Calculated properties

Within r2SCAN+rVV10, Bi2GeTe4 [R-3m, rhombohedral] is found to have a V/N of 32.5 Å³/atom. Experiment gives it a volume of 29.61 Å³/atom (diffraction).

CdZn11Mo12O48 [C2, monoclinic] was studied in r2SCANh, where its V/N equals 11.0 Å³/atom.

Within r2SCANh, InGeTe [R-3m, rhombohedral] is found to have a V/N of 32.0 Å³/atom.

Within r²SCAN, ZrPd2 [I4/mmm] is found to have a V/N of 17.2 Å³/atom.

BaCa7Ge16O40 [Cm, monoclinic] was studied in r2SCANh, where its V/N equals 11.0 Å³/atom.

KAu31S16 [R-3m, rhombohedral] was studied in B3LYP, where its V/N equals 26.9 Å³/atom.

Within r²SCAN, Mo3Fe3C [Fd-3m, cubic] is found to have a V/N of 12.5 Å³/atom.

Within r2SCAN+rVV10, RbH2I3O9 [P1, triclinic] is found to have a V/N of 14.4 Å³/atom. In experiments on RbH2I3O9 (P1), the volume is 15.07 Å³/atom (293 K, diffraction).

Ba4HfO6 [R-3c, rhombohedral] was studied in r2SCANh, where its V/N equals 18.2 Å³/atom.

Ti3N2 [R-3c, rhombohedral] was studied in r2SCAN+rVV10, where its V/N equals 11.1 Å³/atom.

Mg7SnGe8O24 [R3, rhombohedral] (without spin polarization) was studied in r2SCAN+U, where its V/N equals 10.1 Å³/atom.

Within r²SCAN, Ta24W7Mo [Fm-3m] is found to have a V/N of 17.4 Å³/atom.

Within r²SCAN, Ti4VC5 [I4/mmm] is found to have a V/N of 9.9 Å³/atom.

Hg3SeS2 [C2, monoclinic] was studied in r2SCAN+rVV10, where its V/N equals 24.6 Å³/atom.

Within r2SCAN+U, Ge2VO6 [P42/mnm, tetragonal] is found to have a V/N of 9.5 Å³/atom.

Within r2SCAN+rVV10, Cd(SeH)Br [P63mc] is found to have a V/N of 23.3 Å³/atom.

La24DyGa7O48 [Cm, monoclinic] was studied in r²SCAN, where its V/N equals 15.9 Å³/atom.

CaZr4Se8 [R-3m, rhombohedral] was studied in r²SCAN, where its V/N equals 26.6 Å³/atom.

Sc8As3Se4 [C2/m, monoclinic] was studied in r²SCAN, where its V/N equals 21.2 Å³/atom.

Within r²SCAN, Fe5Ga2Ge [I4/mmm, tetragonal] is found to have a V/N of 12.6 Å³/atom.

Mn2Fe5Al [P4/mmm, tetragonal] was studied in r²SCAN, where its V/N equals 12.2 Å³/atom.

ZrVN [P4/nmm, tetragonal] was studied in r²SCAN, where its V/N equals 12.8 Å³/atom.

Cs2Mn2Cl7 [Cmmm] was studied in r2SCAN+U+rVV10, where its V/N equals 30.1 Å³/atom.

Within GGA-PBEsol, δ′-NbN [P63/mmc] is found to have a V/N of 10.4 Å³/atom. Experiment gives it a volume of 10.55 Å³/atom (diffraction).

Cd2SnO4 [Pbam] was studied in r²SCAN, where its V/N equals 12.7 Å³/atom. In experiments on Cd2SnO4 (Pbam), the volume is 12.51 Å³/atom (diffraction).

Within r2SCAN+U, GdBiV2O8 [I-4m2, tetragonal] is found to have a V/N of 14.1 Å³/atom.

Within r²SCAN, Zr6CN2 [P42/mnm, tetragonal] is found to have a V/N of 16.5 Å³/atom.

Within rev-vdW-DF2, InAsTe3 [Cmc21, orthorhombic] is found to have a V/N of 30.2 Å³/atom.

Within r²SCAN, Na2In2SiS6 [Cc, monoclinic] is found to have a V/N of 25.2 Å³/atom. Experimentally, Na2In2SiS6 (Cc) has a volume of 24.43 Å³/atom (293 K, diffraction).

Within HSE06+D3, LiGe3AsTe5 [R3m, rhombohedral] is found to have a V/N of 24.6 Å³/atom.

Within r2SCAN+rVV10, B2 CaCd [Pm-3m] is found to have a V/N of 27.3 Å³/atom.

Within r²SCAN, MgF2 [Pbca] is found to have a V/N of 10.3 Å³/atom. When MgF2 (P42/mnm) is measured, the volume is 10.87 Å³/atom (diffraction).